HSE06 run on CoCu11 in C2/m, No. 12, +1.5% equibiaxial strain in (010) finished: density of states within about 0.4 eV of the Fermi level = 0.232 states/eV per atom, spin polarisation near the Fermi level = -4.78 %, largest spin moment on one atom = 2.000 μB
HSE06 run on MnRu3Ga4 in P4/mmm, No. 123 (remark: doubtful) finished: lowest optical phonon at the zone centre (negative if imaginary) = -40.95 cm⁻¹
r2SCAN run on Sr2Ag2PSb in P-6m2, No. 187, under an applied pressure of 1 GPa finished: lattice constant a = 4.596 Å, lattice constant c = 8.385 Å, density = 5.886 g/cm³, mean distance to the nearest neighbour = 2.875 Å, shortest distance from P to its first shell of neighbours = 2.654 Å, longest distance from P to its first shell of neighbours = 2.654 Å
r2SCAN+D3(BJ) run on C20H19NO4 in P-1, No. 2 (remark: doubtful) finished: hole mass (harmonic mean over directions) = 4.611 m_e
MACE-MPA-0 (machine-learned potential) run on TaCu6Ni2 in C2/m, No. 12 finished: lowest optical phonon at the zone centre (negative if imaginary) = 79.87 cm⁻¹
r2SCAN run on Rb2AgTlF6 in C2/m, No. 12 finished: mean electron effective mass = 0.54 electron masses
r2SCAN run on ScBi3Sb2Se9 in P3m1, No. 156 (remark: doubtful: it includes the strain energy of another functional's geometry) finished: formation energy = -0.61 eV per atom
r2SCAN run on AgTmS2 in R-3m, No. 166, constrained to the KTmS2 lattice finished: density of states within about 0.2 eV of the Fermi level = 0.637 states/eV per atom, mean Fermi velocity = 0.711 10⁵ m/s, spin polarisation near the Fermi level = -92.45 %, largest spin moment on one atom = 1.798 μB
PET-OMat-S (machine-learned potential) run on chalcopyrite cadmium silicon diarsenide, -2.25% (100) biaxial strain, out-of-plane dimension fixed finished: energy relative to the unstrained cell = 10.65 meV/atom, mean in-plane stress, positive in tension = -3.225 GPa
SevenNet-0 (machine-learned potential) run on ScMnPt2 in P4/mmm, No. 123, -3.6% (001) biaxial strain, out-of-plane dimension fixed finished: energy relative to the unstrained cell = 46.12 meV/atom, mean in-plane stress, positive in tension = -14.16 GPa
GW (G0W0@HSE06) run on CsAgO2 in Cmcm finished: calculated band gap = 3.83 eV
HLE17 run on B11 TiAg in P4/nmm, -0.8% uniaxial strain along [110] (remark: doubtful) finished: mean Fermi velocity = 2.554 10⁵ m/s
r2SCAN+D3(BJ) run on elemental sulfur (S) in P3221, No. 154, +0.5% strain applied along the [0001] axis finished: volume = 23.9 Å³ per atom [measured: unstrained S (Fddd): volume 25.76 Å³/atom (298 K, diffraction)]
rev-vdW-DF2 run on HfZr2S5Te in P1, No. 1, -2% equibiaxial strain in (001) (remark: doubtful: the gap is so narrow that the bands may be inverted) finished: mean electron effective mass = 0.44 electron masses
PBEsol run on W2GaC in P63/mmc finished: volume = 13.1 Å³ per atom
Stillinger-Weber (force field) run on Cd5SSeTe3 in R3m, No. 160, +3% equibiaxial strain in (0001) finished: energy relative to the unstrained cell = 15.63 meV/atom, mean in-plane stress, positive in tension = 2.636 GPa